Computed values

| Crystal | Symmetry | System | lab value | Method | Remark | Result |
|---|---|---|---|---|---|---|
| Mn₃Pt₅ | P2/m, #10 | neutral hydrogen interstitial, 32-atom cell | - | r²SCAN | - | density of states within about 0.4 eV of the Fermi level 0.468 states/eV per atom; net spin moment of the cell 0.031 μB; largest spin moment on one atom 4.144 μB |
| La₂RuSi | R3m, #160 | neutral ruthenium vacancy defect, 28-atom cell | - | rev-vdW-DF2 | doubtful: the average over energy may be far from the value at the Fermi level itself, and can even change the other way | density of states within about 0.4 eV of the Fermi level 1.057 states/eV per atom |
| Sc₃AsTe₂ | C2/c, #15 | - | - | HSE06 | - | density of states within about 0.4 eV of the Fermi level 0.437 states/eV per atom |
| WMo3 | Pm-3n | neutral W-on-Mo antisite, 32-atom cell | - | PBEsol | - | density of states within about 0.4 eV of the Fermi level 0.605 states/eV per atom |
| Y₄SiGeS₂ | I4̄m2, #119 | arsenic dopant on a germanium site, 1 in 4 | - | r2SCAN+SOC | - | density of states within about 0.4 eV of the Fermi level 0.155 states/eV per atom |
| La₄RhPd | P4/mcc, #124 | neutral palladium vacancy defect, 24-atom cell | - | HSE06 | - | density of states within about 0.4 eV of the Fermi level 1.006 states/eV per atom |
| Y6N5F | C2/m | - | - | HSE06 | - | density of states within about 0.4 eV of the Fermi level 0.182 states/eV per atom |
| FeAl | Pm-3m | - | ordered moment = 0 μB (for Fe) | r²SCAN | - | density of states within about 0.4 eV of the Fermi level 1.034 states/eV per atom; spin polarisation near the Fermi level -79.14 %; largest spin moment on one atom 0.875 μB |
| GeSi11C2 | R3m | N substituting for C (site 1 of 2), 1 in 6 | - | r²SCAN | - | density of states within about 0.4 eV of the Fermi level 0.108 states/eV per atom |
| Ca₃Al₂Si₂ | C2/m, #12 | germanium dopant on an aluminum site, 1 in 10 | - | r²SCAN | - | density of states within about 0.4 eV of the Fermi level 0.287 states/eV per atom |
| CoNiCu2 | C2/m | - | - | PBEsol | - | density of states within about 0.4 eV of the Fermi level 1.085 states/eV per atom; spin polarisation near the Fermi level -63.87 %; largest spin moment on one atom 1.618 μB; energy of mixing from NiCu and CoCu in the Pmma structure 22.11 meV/atom |
| YSc₂InN | P4/mmm, #123 | - | - | LDA | - | density of states within about 0.4 eV of the Fermi level 0.484 states/eV per atom |
| Co₈Pt | I4/mmm, #139 | neutral cobalt vacancy defect (next to 11 Co and 1 Pt), 27-atom cell | - | r2SCAN+rVV10 | - | density of states within about 0.4 eV of the Fermi level 0.804 states/eV per atom; spin polarisation near the Fermi level -65.12 %; net spin moment of the cell 45.11 μB; largest spin moment on one atom 2.064 μB |
| Sn₅Si₂Ge₇ | R3m, #160 | - | - | HSE06 | - | density of states within about 0.4 eV of the Fermi level 0.042 states/eV per atom |
| Ca₃Mg₄Sc | P4/mmm, #123 | barium dopant on a calcium site (next to 5 Ca, 8 Mg and 1 Sc), 1 in 12 | - | PBEsol | - | density of states within about 0.4 eV of the Fermi level 0.924 states/eV per atom |
| CaPd₄Ga₆ | P6̄m2, #187 | - | - | r2SCAN+D3(BJ)-ATM | - | density of states within about 0.4 eV of the Fermi level 0.337 states/eV per atom |
| Zr₃V₂C₅ | C2/m, #12 | nitrogen dopant on a carbon site (next to 3 V and 3 Zr), 1 in 15 | - | r²SCAN | - | density of states within about 0.4 eV of the Fermi level 0.357 states/eV per atom |
| W₂Ni₅Pt | Fmmm, #69 | close pair | - | r²SCAN | - | density of states within about 0.4 eV of the Fermi level 0.395 states/eV per atom; interaction energy of the pair (negative for attraction) 0.287 eV |
| PuPt2 | Fd-3m | neutral Pu vacancy, 24-atom cell | - | PBEsol | - | density of states within about 0.4 eV of the Fermi level 2.268 states/eV per atom; spin polarisation near the Fermi level 75.21 %; net spin moment of the cell 35.62 μB; largest spin moment on one atom 4.922 μB |
| Mg₂Fe₃P | R3̄m, #166 | - | - | r²SCAN | not the ground state | density of states within about 0.4 eV of the Fermi level 0.591 states/eV per atom; spin polarisation near the Fermi level -41.60 %; largest spin moment on one atom 2.079 μB |
| IrAl₃ | P6₃/mmc, #194 | - | - | MS2 | - | density of states within about 0.4 eV of the Fermi level 0.228 states/eV per atom |
| Zn₂SiGeP₄ | Pm, #6 | - | - | r²SCAN | - | density of states within about 0.4 eV of the Fermi level 0.109 states/eV per atom |
| Ba2In7Al | C222 | Pb substituting for In (site 1 of 5), 1 in 21 | - | r2SCAN+SOC | - | density of states within about 0.4 eV of the Fermi level 0.286 states/eV per atom |
| La₅Ru₂Ga | Fmmm, #69 | - | - | PBEsol | - | density of states within about 0.4 eV of the Fermi level 0.906 states/eV per atom |